Calculations on the Ti-W-Ru compound Ti2WRu3 in Cmmm (-1% uniaxial strain along [100]) with GGA-PBE yield a volume of 15 Å³/atom.
Calculations on GeSi3O8 in Pmmm (+1.6% biaxial strain in the (001) plane) with GGA-PBEsol yield a volume of 8 Å³/atom.
Experiment gives unstrained SiC (P3m1) a volume of 10.35 Å³/atom (diffraction). Calculations on 14H-SiC in P3m1 (-0.75% biaxial strain in the (10-10) plane) with PET-OMat-S (machine-learned potential) yield a volume of 10 Å³/atom.
Calculations on CaMgF4 in Cmc21 (at 16 GPa) with PET-OMat-S+D3(BJ) (machine-learned potential) yield a volume of 11 Å³/atom.
Experiment gives unstrained NiAs2 (Pnnm) a volume of 16.29 Å³/atom (diffraction). Calculations on rammelsbergite (NiAs2) in Pnnm (+0.8% biaxial strain in the (001) plane) with GGA-PBEsol yield a volume of 16 Å³/atom.
Calculations on Cd2SSe in P4/mmm with DFT-LDA yield a volume of 20 Å³/atom.
When unstrained ZrGeTe (P4/nmm) is measured, the volume is 21.42 Å³/atom (diffraction). With DFT-LDA, we obtain for ZrGeTe in P4/nmm (-1.2% uniaxial strain along [001]) a volume of 20 Å³/atom.
Calculations on In2GaAs3 in P63mc (-0.5% biaxial strain in the (0001) plane) with GGA-PBE yield a volume of 27 Å³/atom.
With EAM (force field), we obtain for Pd2Au in Cmcm (at 2 GPa) a volume of 15 Å³/atom.
Calculations on SnGeO4 in P-421m with rigid-ion Morse (force field) yield a volume of 11 Å³/atom.
With GGA-PBEsol, we obtain for Ga3AsP2O12 in C2 (+1.6% biaxial strain in the (100) plane) a volume of 14 Å³/atom.
Calculations on PbBiFeTiO6 in Imm2 (+1% biaxial strain in the (001) plane) with PET-OMat-S (machine-learned potential) yield a volume of 14 Å³/atom.